r²SCAN gives Sc3GeTe2 [Fddd, orthorhombic] a ΔR between polarizations at 633 nm of 1 points, an imaginary part of the interband dielectric function averaged over 800–2500 nm of 5.2, a mean absorption cross section per unit volume of a small sphere in water at wavelengths from 700 to 1350 nm of 4.8 μm² per μm³ and a mean absorption cross section per unit volume of a small sphere in water at wavelengths from 400 to 700 nm of 13.7 μm² per μm³.
r2SCAN+rVV10 gives orthorhombic SiSe2 (temperature: 300, grain: 1) a largest principal value of the r2SCAN BTE lattice thermal conductivity tensor at 300 K of 15.07 W/(m K), a Tr(κL)/3 of the isotopically pure material at 300 K (BTE, r2SCAN functional) of 5.81 W/(m K), a four-phonon contribution to the total scattering rate of heat-carrying phonons at 300 K (BTE, r2SCAN) of 19.2 %, a thermal-conductivity-weighted median phonon mean free path at 300 K from r2SCAN BTE calculations of 20.4 nm, a κL along a at 300 K (BTE, r2SCAN) of 0.71 W/(m K) and a lattice contribution to the thermal conductivity along b at 300 K (Boltzmann transport, r2SCAN meta-GGA) of 0.81 W/(m K).
r2SCAN, harmonic predicts that double perovskite Ba2InTaO6 has a frequency of the lowest-lying optic mode at the Brillouin-zone centre (r²SCAN, imaginary taken as negative) of 68 cm-1, a highest optical phonon frequency at the Gamma point calculated with r2SCAN without LO/TO splitting of 817 cm-1, a lowest phonon frequency at cell-doubling wave vectors from r2SCAN (negative values denote imaginary modes) of 82 cm-1, a most negative vibrational frequency with the r2SCAN meta-GGA (0 if all frequencies are real) of 0 cm-1, an upper limit of the r2SCAN phonon spectrum of 817 cm-1 and a r²SCAN mean phonon frequency of 289 cm-1.
strained cells' stresses (r2SCAN) predicts that Ga4GeSb2Se [I-42m, tetragonal] has a longitudinal elastic constant supplied to AMSET of 101 GPa.
r²SCAN predicts that the (1 1 0) facet of HfZrO [P21/c, monoclinic] has a workfunction of 3.2 eV.
Boltzmann equation in r2SCAN gives Ga2SbP [R3m] (remark: without scattering by electrons) a κL anisotropy (max/min) at 300 K from the r²SCAN phonon BTE of 1.17, a r2SCAN BTE phonon thermal conductivity κph in the direction of poorest heat conduction at 300 K of 22.61 W/(m K) and an average κL (r2SCAN, 300 K) of 25.1 W/(m K).
r2SCAN+rVV10 predicts that BiSbTe3 [R3m, rhombohedral] has a calculated VBM–CBM gap of 0.5 eV.
r²SCAN gives perovskite LuGaO3 [Pnma] (temperature: 300) a largest principal value of the r2SCAN BTE lattice thermal conductivity tensor at 300 K of 6.62 W/(m K), a Tr(κL)/3 of the isotopically pure material at 300 K (BTE, r2SCAN functional) of 6.32 W/(m K), a four-phonon contribution to the total scattering rate of heat-carrying phonons at 300 K (BTE, r2SCAN) of 8.6 %, a thermal-conductivity-weighted median phonon mean free path at 300 K from r2SCAN BTE calculations of 46.3 nm, a κL along a at 300 K (BTE, r2SCAN) of 6.23 W/(m K) and a lattice contribution to the thermal conductivity along b at 300 K (Boltzmann transport, r2SCAN meta-GGA) of 6.01 W/(m K).
the Bethe-Salpeter equation for an X-ray absorption spectrum (on r2SCAN's bands) gives Ba2TiOF6 [Cc, monoclinic] (element: O) a BSE absorption cross-section at the first O K-edge peak of 2.98 Mb.
the Boltzmann equation for a metal (on r2SCAN's electron-phonon coupling, with PBEsol's spin-orbit correction) predicts that Hf2Zn [I4/mmm, tetragonal] has an electronic mean free path ℓ at T = 300 K from r²SCAN, with any spin–orbit coupling correction included of 4.4 nm, a resistivity due to electron-phonon scattering at 300 K of 32.19 micro-ohm cm, a ρ(300 K) for 8 nm × 8 nm wire (r2SCAN, SOC-corrected where applicable) of 37.8 micro-ohm cm, a Drude relaxation time at 300 K (r2SCAN, with any spin-orbit correction) of 8.6 fs, a resistivity anisotropy ρ_max/ρ_min (r2SCAN, with any spin-orbit correction) of 2.15 and an electrical resistivity due to phonon scattering at 300 K in the direction of highest conductivity (r²SCAN plus any spin-orbit coupling correction) of 26.44 micro-ohm cm.
r²SCAN predicts that the (0 1 0) facet of TmMg3Au2 [Pmc21, orthorhombic] has a surface energy γ of 0.9 J/m^2.
r²SCAN gives CuFeIrS4 [Imma] a visible light transmittance of a film 10 nm thick of 40 %, a −Re(ε)/Im(ε) at a wavelength of 633 nm of 0.00, a 633 nm reflectivity of 33 %, a ΔR between polarizations at 633 nm of 1 points and an a* − b* of 0.0.
When BaGe2 (I41/amd) is measured, the volume is 27.76 Å³/atom (diffraction). r2SCAN+rVV10 predicts that BaSi2-type BaGe2 has a volume of 30 Å^3/atom.
strained cells' levels (r2SCAN, without spin-orbit coupling) predicts that Bi4Te3Se3 [R3m] has a hole deformation potential Ξh of 5.4 eV.
AMSET without the carriers' screening of phonons (r2SCAN's bands fitted to HSE06's, with spin-orbit coupling) predicts that Ca3Ga2P4 [C2/c, monoclinic] has a ratio of POP to total scattering rate for holes in the pristine crystal at T = 600 K of 99 %, a ratio of the maximum p-type power factor along the best axis to the worst-axis power factor at the same carrier concentration (AMSET, 600 K) of 2.1, a maximum p-type power factor along the best axis at 600 K from AMSET of 5.8 μW/(cm K²), an AMSET electrical conductivity at 600 K for a hole concentration of 10¹⁹ cm⁻³ of 42 S/cm and a μh (p = 10¹⁹ cm⁻³, 600 K, AMSET) of 26 cm² V⁻¹ s⁻¹.
r²SCAN predicts that EuRu2As2 [I4/mmm, tetragonal] has an E_f of -0.8 eV per atom.
r²SCAN gives Zr4Ta2C5 [C2/m, monoclinic] an E_f of -0.9 eV per atom.
r²SCAN predicts that V2MoRu [F-43m] has a maximum local magnetic moment of 0.76 Bohr magnetons, a saturation magnetisation μ_0M_s of 0.00 T, an abs((N_↑ − N_↓)/(N_↑ + N_↓)) at EF of 49 % and an E(lowest non-FM order) − E(FM) of -10 meV per magnetic atom.
rev-vdW-DF2 gives KSbO3 [R-3, rhombohedral] an E_f of -1.7 eV per atom.
r2SCAN, on the structure from r2SCAN0, of the electrons alone, at long wavelengths predicts that Ba3TiO5 [I4/mcm] has a refractive index from the r2SCAN meta-GGA of 1.974 and a birefringence Δn (r2SCAN) of 0.019.
r²SCAN predicts that Li4Ca2MgGe2N6 [C2/m, monoclinic] has a volume of 11 Å^3/atom.
r²SCAN gives YHf4N4 [I4/m, tetragonal] an E_f of -1.7 eV per atom.
r2SCAN+rVV10 gives ScInS3 [Cmc21, orthorhombic] a κL along a at 300 K (BTE, r2SCAN) of 8.29 W/(m K), a lattice contribution to the thermal conductivity along b at 300 K (Boltzmann transport, r2SCAN meta-GGA) of 1.39 W/(m K), a c-axis lattice thermal conductivity at 300 K from the Boltzmann transport equation with r2SCAN of 6.02 W/(m K), a thermal-conductivity-weighted median phonon mean free path at 300 K from r2SCAN BTE calculations of 60.8 nm, a Tr(κL)/3 of the isotopically pure material at 300 K (BTE, r2SCAN functional) of 5.25 W/(m K) and a four-phonon contribution to the total scattering rate of heat-carrying phonons at 300 K (BTE, r2SCAN) of 10.9 %.
When ZrAl (Cmcm) is measured, the density is 5.022 g/cm³ (X-ray density). r2SCAN+rVV10 predicts that CrB-type ZrAl [Cmcm] has a density of 5.03 g/cm³, an E_compound − E_competing phases of 25 meV atom⁻¹, a cohesive energy of 5.38 eV per atom and a total DOS at the Fermi energy of 0.58 per eV per atom.
HSE predicts that KCu3Te3 [P21/m, monoclinic] has an E_f of -0.4 eV per atom.
r²SCAN predicts that Lu3Os3Ga8Sb [Pm-3m, cubic] has an elastic shear modulus of 69 GPa and an E of 178 GPa.
r²SCAN predicts that CdZnGe2As4 [I-4, tetragonal] has a volume of 24 Å^3/atom.
r²SCAN gives Zr2N [P42/mnm, tetragonal] a minimum eigenvalue of the electron-phonon resistivity tensor ρe-ph at 300 K of 15.55 micro-ohm cm.
r2SCAN, on the structure from HSEsol predicts that LiGaGe2Se6 [Cc, monoclinic] has a high-frequency dielectric constant calculated with r2SCAN of 5.99.
Boltzmann equation in the hybrid HSE06 predicts that NiSO4 [Cmcm, orthorhombic] (temperature: 300) (remark: without scattering by spins) has an average κL at 300 K (HSE06, BTE) of 7.85 W/(m K), a LTC in the most thermally resistive direction at 300 K from the phonon Boltzmann equation at the HSE06 level of 6.56 W/(m K) and a max/min LTC anisotropy at 300 K (DFT-HSE06 + BTE) of 1.43.
r2SCAN with independent particles and HSE06's gap, where absorption reaches 1 per μm predicts that tetragonal LiInO2 (remark: by direct transitions alone, 0.82 eV above the indirect gap) has an absorption onset (α = 1 μm⁻¹) of 4.44 eV.
r²SCAN gives the (1 0 -2) facet of Ti3W [P21/m, monoclinic] a surface energy γ of 2.0 J/m^2.